Calculated properties

Crystal & Symmetry & Case & Functional & Volume [Å³/atom] & experimental value \\
\hline
Cs2PbBr4 & C2/m & - & PET-OMat-S (machine-learned potential) & 42.4 & - \\
TaV2Mo3 & Cmmm & - & DFT-PBEsol & 14.8 & - \\
Pb3MgSe2Te2 & R3m & - & DFT-r2SCAN & 29.9 & - \\
NiPdSi4 & P4/mmm & - & MS0 & 14.5 & - \\
GaAl2Sb3 & C2221 & - & DFT-r2SCAN & 29.3 & - \\
Pt5AgSi & P4/mmm & - & PET-OMat-S (machine-learned potential) & 16.0 & - \\
BaSrGa4S4Se4 & C222 & under 4 GPa pressure & BEEF-vdW & 24.9 & - \\
cubic BaSnO3 & Pm-3m & - & SevenNet-l3i5 (machine-learned potential) & 14.7 & volume = 13.87 Å³/atom (diffraction) \\
Hf4N & Cmmm & - & TPSS & 18.4 & - \\
PdPt5Ag2 & Immm & [001] axis strained uniaxially by +0.8% & HISS & 15.5 & - \\
As5P3 & P3m1 & [11-20] axis strained uniaxially by +3% & rVV10 & 24.5 & - \\
BaMnSO & P21/m & - & DFT-PBEsol & 19.0 & - \\
AgCuGa2Se2Te2 & C2 & - & DFT-PBEsol & 25.5 & - \\
PtAg3 & Pm-3m & [111] axis strained uniaxially by +1% & DFT-HSE06 & 16.9 & - \\
Y3InC & Pm-3m & - & DFT (LDA) & 22.3 & - \\
Zr2TiNi & P4/mmm & - & EAM (force field) & 17.9 & - \\